{"compound": "antifluorite Na2O", "expt.": "volume 14.25 Å³/atom (diffraction)", "method": "MACE-MPA-0 (machine-learned potential)", "volume [Å³ per atom]": 14.6}
{"compound": "Ge3Pb", "space_group": "No. 156", "system": "fixed SnGe3 cell", "method": "DFT (PBEsol)", "lowest optical phonon at the zone centre (negative if imaginary) [cm⁻¹]": 20.74}
{"compound": "B6Ba2MgO12", "space_group": "No. 148", "system": "pressure: 4.5 GPa", "expt.": "B6Ba2MgO12 (R-3) at ambient pressure: volume 11.57 Å³/atom (293 K, diffraction)", "method": "DFT (PBE)", "volume [Å³ per atom]": 11.2}
{"compound": "B2K2MnO6", "space_group": "No. 166", "method": "PBE+U", "lattice constant a [Å]": 5.107, "lattice constant c [Å]": 17.58}
{"compound": "ordered In0.5Al0.5N", "space_group": "No. 166", "method": "DFT (PBEsol)", "remark": "without LO-TO splitting", "highest zone-center phonon frequency [cm⁻¹]": 674}
{"compound": "As2MnNb", "space_group": "No. 164", "system": "+2% equibiaxial strain in (0001), other strain components zero", "method": "PW91", "net magnetic moment [μB per atom]": 0.60}
{"compound": "ordered Mg0.5Zn0.5O", "space_group": "No. 156", "system": "uniaxially strained by +1.6% along [0001]", "expt.": "Mg0.5Zn0.5O (alloy, P63mc): band gap 4.5 eV (film)", "method": "DFT-LDA", "computed band gap [eV]": 1.91}
{"compound": "tetragonal perovskite BaO3Ti", "system": "biaxial ε_∥ = +2%, (001) plane", "expt.": "unstrained BaO3Ti (P4mm): highest zone-centre phonon 519 cm⁻¹ (polycrystal, Raman)", "method": "rigid-ion Morse (force field)", "remark": "doubtful; without LO-TO splitting", "highest zone-center phonon frequency [cm⁻¹]": 645}
{"compound": "Fe2MnNi9", "space_group": "No. 164", "system": "biaxial ε_∥ = -0.75%, (0001) plane", "method": "MEAM (force field)", "volume [Å³ per atom]": 11.1}
{"compound": "Na5VO4", "space_group": "Pmmn", "method": "PBE+U", "largest spin moment on one atom [μB]": 1.860}
{"compound": "Se2Zr", "space_group": "No. 29", "method": "rVV10", "bulk modulus [GPa]": 73}
{"compound": "ordered Si0.5Sn0.5", "space_group": "No. 44", "system": "biaxial ε_∥ = +1.2%, (001) plane", "method": "HSEsol", "computed smallest direct gap [eV]": 0.226}